DFT results

At the PET-OMat-S+D3(BJ) (machine-learned potential) level, Cs3Bi7Se12 in Cm, #8 (+1% [100] uniaxial strain) shows a volume per atom of 32.9 A^3/atom. Measurements on unstrained Cs3Bi7Se12 (Cm) find a volume of 33.29 Å³/atom (293 K, diffraction).

At the PBE+D3(BJ) level, InBN2 in R3, #146 (under 10 GPa pressure) shows a DOS within ~0.4 eV of E_F of 0.048 states/eV per atom.

According to DFT (PBE), lithium gallium sulfide in P-3m1, #164 ((0001) in-plane biaxial strain of +1.5%) has an energy relative to the unstrained structure of 3.761 meV per atom and a direction-averaged in-plane stress σ_ip (positive for tension) of 2.528 GPa.

According to DFT (PBE), hexagonal MnNiGe in P63/mmc (-2% biaxial strain in the (0001) plane) has a lattice parameter a of 4.003 angstrom, a c-axis lattice parameter of 5.319 angstrom, a theoretical density of 8.381 g/cm³, a mean distance to the closest neighbouring atom of 2.427 angstrom, a shortest bond length from Ge to its first coordination sphere of 2.311 angstrom and a longest Ge–X distance (X = first-shell neighbor) of 2.666 angstrom. When unstrained MnNiGe (MnNiGe type, hexagonal, P63/mmc) is measured, a = 4.066, c = 5.391 Å.

According to DFT (r2SCAN), CsAgF3 in I4/mcm, #140 (biaxially strained by +2.4% in the (001) plane, cell otherwise fixed) has a DOS within ~0.2 eV of E_F of 0.226 states/eV per atom, an energy relative to the unstrained structure of 3.588 meV per atom and a direction-averaged in-plane stress σ_ip (positive for tension) of 1.717 GPa.

At the DFT (PBE) level, Ti3VO6 in Pm (+2% uniaxial strain along [010]) shows a magnetic moment per atom of 0.02 μB/atom.

At the DFT (PBE) level, InGa in Pm-3m shows a calculated electronic band gap of 0.00 eV.

According to PET-OMAD-S (machine-learned potential), SnGeSi in P3m1, #156 has a formation energy of 0.10 eV/atom.

At the revTPSS level, Pd2GeSi in P4mm, #99 (+2.25% [110]/[001] shear strain) shows a DOS within ~0.2 eV of E_F of 0.255 states/eV per atom and an average band velocity magnitude at E_F of 7.192 10⁵ m/s.

According to PET-OMAD-S (machine-learned potential), β-trisilicon tetranitride has an energy per atom referenced to the I-43d structure of -80.62 meV per atom.

At the PET-OMat-S (machine-learned potential) level, Ti6AlSiC4 in P-6m2, #187 ((0001) in-plane biaxial strain of +3%) shows an energy relative to the unstrained structure of 24.46 meV per atom and a direction-averaged in-plane stress σ_ip (positive for tension) of 10.05 GPa.

At the TPSS level, Ag2PbGeTe4 in Ama2 shows a volume per atom of 31.2 A^3/atom.

According to r²SCAN+D4, zinc-blende CdTe in F-43m has a bulk modulus of 42 GPa. Experiment gives CdTe (F-43m) a bulk modulus of 42.4 GPa (zincblende).

According to DFT (PBEsol), Hf4AgCu in C2/m, #12 has a volume per atom of 19.0 A^3/atom.

According to DFT (PBEsol), B-niobia in C2/c, #15 (-0.5% [100] uniaxial strain) has a longest O–X distance (X = first-shell neighbor) of 2.203 angstrom and a mean transverse strain ε_trans of 0.155 %.

At the DFT (LDA) level, Sc2B3N5 in C2, #5 shows a volume per atom of 8.4 A^3/atom.

At the DFT (LDA) level, PbSiSb2 in R3m, #160 shows a DOS within ~0.2 eV of E_F of 0.211 states/eV per atom and an average band velocity magnitude at E_F of 5.028 10⁵ m/s.

At the rev-vdW-DF2 level, AuTlAsCl in P3m1, #156 (under 2 GPa pressure) shows a DOS within ~0.2 eV of E_F of 0.633 states/eV per atom.

At the DFT (PBE) level, Ru2PtNi in P4mm, #99 shows a DOS within ~0.2 eV of E_F of 1.254 states/eV per atom and an average band velocity magnitude at E_F of 3.673 10⁵ m/s.

According to DFT (PBE), Te3MoO12 in R-3 (+1% biaxial strain in the (0001) plane) has an electron effective mass m* of 0.64 m0.

At the DFT (LDA) level, TiSnS4 in I-4, #82 (+3% [001] uniaxial strain, lateral dimensions fixed) shows an energy relative to the unstrained structure of 3.041 meV per atom and an applied uniaxial stress (σ > 0 for tension) of 1.365 GPa.

According to DFT (PBE), YPb2TaO6 in P4/mmm, #123 (keeping the ScPb2TaO6 lattice) (remark: without LO-TO splitting) has a maximum zone-center phonon frequency (no LO-TO splitting) of 840 1/cm.

At the PBE+U level, MoCrO3F2 in P2_1/m, #11 shows a volume per atom of 13.9 A^3/atom.

According to DFT (PBEsol), InScN2 in P-4m2, #115 ((001) in-plane biaxial strain of +0.5%) (remark: without LO-TO splitting) has a maximum zone-center phonon frequency (no LO-TO splitting) of 583 1/cm.